Simulation summary

GGA-PBEsol gives tetragonal ordered CdSe0.25S0.75 (space group P4/mmm) (remark: doubtful) a DOS near EF (about ±0.2 eV) of 0.083 states/eV per atom.

GGA-PBEsol predicts that tetragonal ordered Mg0.25Zn0.75O (space group I-42m) (under biaxial strain of +1.2% in the (001) plane) has a computed min. direct gap of 1.231 eV. Measurements on Mg0.25Zn0.75O (alloy, P63mc) find a band gap of 3.83 eV (film, optical absorption).

GGA-PBE predicts that trigonal B1 Ga1 N3 Sc1 (space group P-3m1) has a cell volume per atom of 11.1 Å3/atom.

revPBE predicts that WMo6C7 (space group Cm) (+2% biaxial strain in the (100) plane, other dimensions held) has a DOS near EF (about ±0.4 eV) of 0.237 states/eV per atom.

HSE03 predicts that hexagonal O4 Si1 Ti1 (space group P6_3mc) has a computed energy gap of 5.37 eV.

GLLB-SC gives rhombohedral I6 Zn1 Zr1 (space group R3) a me* of 0.69 mₑ.

WC predicts that BSbO4 (space group I-4) has a ΔHf of -1.66 eV/atom.

rigid-ion Morse (force field) gives monoclinic Li2 O3 Ti1 (space group C2/c) a cell volume per atom of 8.9 Å3/atom.

GGA-PBE gives LiMg14FeO16 (space group P4/mmm) a total magnetic moment per atom of 0.16 Bohr magnetons per atom.

GGA-PBEsol predicts that hexagonal LaCl3 (at a pressure of 4 GPa) has a computed energy gap of 4.04 eV. In experiments on LaCl3 (P63/m) at ambient pressure, the band gap is 7.0 eV.

GGA-PBEsol predicts that TaWMoP3 (space group Cm) has a ΔHf of -0.74 eV/atom.

GGA-PBE gives monoclinic C2 Cs1 Lu1 O6 (space group C2/c) (ε = +2% along [100], all other strain components zero) a me* of 1.02 mₑ.